Compound & Space group & System & Theory & Remark & Result & measured \\
\hline
AlCd$_{3}$GaO$_{8}$Sn & No. 8 & (010) biaxial strain, ε = -2% & PBE & - & volume per atom 12.8 Å^3/atom & - \\
Co2Ni3Cu2 & Cm & +1.6% uniaxial strain along [001] & PET-OMat-S (machine-learned potential) & - & strain energy E$_{s}$ 1.292 meV/atom; uniaxial stress σ (positive in tension) 2.374 GPa & - \\
EuCuP & P63/mmc & - & LDA & - & volume per atom 17.9 Å^3/atom & - \\
Ba2InNbO6 & P4/mmm & +3% biaxial strain in the (001) plane & revPBE & - & harmonic average of the effective mass of holes over crystal directions 0.708 m₀ & - \\
CdGeTe$_{4}$Tl$_{2}$ & No. 121 & under uniaxial strain of +1% in the [001] direction & PBEsol & - & mean lateral strain ε$_{lat}$ -0.309 % & - \\
Hg5S3Se2 & R3m & - & PET-MAD-S 1.6 (machine-learned potential) & - & Hill-averaged shear modulus G$_{H}$ 13.18 GPa; Young's modulus E in the Hill approximation 36.36 GPa; elastic constant C$_{11}$ 68.73 GPa; elastic constant C$_{12}$ 44.24 GPa; elastic constant C$_{13}$ 36.65 GPa; elastic constant C$_{33}$ 80.45 GPa & - \\
AuIn$_{4}$NiSn$_{4}$ & No. 5 & - & LAK & doubtful & density of states within about 0.2 eV of the Fermi energy 0.233 states/eV per atom & - \\
ordered ZrS$_{0.75}$SeTe$_{0.25}$ & No. 8 & - & LDA & doubtful: it includes the strain energy of another functional's geometry & formation energy from the elements -1.34 eV/atom & - \\
SnO & - & sheet & WC & - & CBM effective mass 0.43 m₀ & - \\
B$_{2}$P$_{3}$Sc & No. 63 & - & LDA & - & density of states within about 0.4 eV of the Fermi energy 0.262 states/eV per atom & - \\
carbon (C) & No. 206 & (110) biaxial strain, ε = +1.2% & SCC-DFTB (tight binding) & - & harmonic average of the effective mass of holes over crystal directions 0.634 m₀ & unstrained C (diamond, Fd-3m): hole mass = 0.75 m_e (298 K) \\
LuO$_{3}$Y & No. 156 & - & SevenNet-l3i5+D3(BJ) (machine-learned potential) & - & Hill-averaged shear modulus G$_{H}$ 42.95 GPa; Young's modulus E in the Hill approximation 117.5 GPa; elastic constant C$_{11}$ 258.9 GPa; elastic constant C$_{12}$ 155.8 GPa; elastic constant C$_{13}$ 99.60 GPa; elastic constant C$_{33}$ 167.3 GPa & - \\
BInNP & No. 156 & keeping the GaBNP lattice & PBE & - & elastic constant C$_{33}$ 586.3 GPa; elastic constant C$_{44}$ 4.60 GPa; Poisson's ratio (Hill) 0.413 & - \\
CdGaInO$_{4}$ & No. 160 & - & r²SCAN+SOC & - & CBM effective mass 0.18 m₀ & - \\
ordered Cd$_{0.5}$Zn$_{0.5}$Se & No. 160 & +3% (0001) biaxial strain, out-of-plane dimension fixed & PBEsol & without LO-TO splitting & highest Γ-point phonon frequency 197 cm⁻¹ & - \\
ordered Mo$_{0.25}$W$_{0.75}$ & No. 40 & - & PBE & - & formation energy from the elements 0.08 eV/atom & - \\
1T-HfSe2 & P-3m1 & - & HSE06@PBE & - & calculated bandgap 1.03 eV & band gap = 1.13 eV (1T octahedral layered) \\
GaSc2H9 & P-3m1 & - & PET-OMat-S (machine-learned potential) & without LO-TO splitting & highest Γ-point phonon frequency 1846 cm⁻¹ & - \\
C$_{4}$NbTa$_{2}$Ti & No. 12 & under uniaxial strain of +2% in the [100] direction & r²SCAN & - & density of states within about 0.2 eV of the Fermi energy 0.310 states/eV per atom; strain energy E$_{s}$ 6.648 meV/atom; uniaxial stress σ (positive in tension) 9.700 GPa & - \\
Ni & Fm-3m & started as Fmmm & RPBE & - & density of states within about 0.2 eV of the Fermi energy 1.651 states/eV per atom; mean carrier speed at the Fermi energy 2.874 10⁵ m/s; spin polarization near the Fermi level -79.24 %; largest on-site spin moment 0.714 μ_B; E − E$_{fcc}$ 0.00 meV/atom & ordered moment = 0.6 μB (fcc, for Ni, 0 K, neutron diffraction) \\
KScAg4O4 & I-4m2 & - & SevenNet-l3i5 (machine-learned potential) & - & formation energy from the elements -0.92 eV/atom & - \\
ordered InGa$_{0.5}$Al$_{0.5}$O$_{3}$ & No. 146 & at a pressure of 2 GPa & PBEsol & - & volume per atom 10.8 Å^3/atom & - \\
LiBaGaP2 & I-4m2 & -2% uniaxial strain along [001] & GLLB-SC & - & CBM effective mass 0.36 m₀ & - \\
TaWS2Se2 & P3m1 & - & r²SCAN+D3(BJ) & doubtful & density of states within about 0.4 eV of the Fermi energy 0.322 states/eV per atom & - \\
AuMg$_{5}$ & No. 155 & - & PW91 & - & density of states within about 0.2 eV of the Fermi energy 0.314 states/eV per atom & - \\
cubic perovskite MoO$_{3}$Pb & - & at a pressure of 2 GPa & rev-vdW-DF2 & - & density of states within about 0.2 eV of the Fermi energy 0.422 states/eV per atom & - \\
AlCrN$_{2}$W$_{2}$ & No. 99 & (001) biaxial strain, ε = -0.5% & PBEsol & - & lattice strain perpendicular to the (001) planes 0.945 % & - \\
PtW$_{3}$ & No. 221 & keeping the Ni$_{3}$Pt lattice & PBE & - & compression modulus 833 GPa & - \\
ZnIn2Se4 & C2 & - & PBEsol & - & lattice constant a 8.033 Å; lattice parameter b 11.50 Å; unit-cell edge length c 5.682 Å; ρ$_{calc}$ 5.466 g/cc; mean nearest-neighbour (NN) spacing 2.503 Å & ZnIn2Se4 (defect chalcopyrite, I-4): density = 5.44 g/cm³ \\
Al$_{4}$GaN$_{6}$Y & No. 8 & (100) biaxial strain, ε = +1.5% & GLLB-SC & - & CBM effective mass 0.29 m₀ & - \\
Y2HfZrO7 & Cm & - & LAK & - & CBM effective mass 0.49 m₀ & - \\
CHfMoN & No. 156 & (0001) biaxial strain, ε = -2.4% & r²SCAN & - & volume per atom 11.3 Å^3/atom & - \\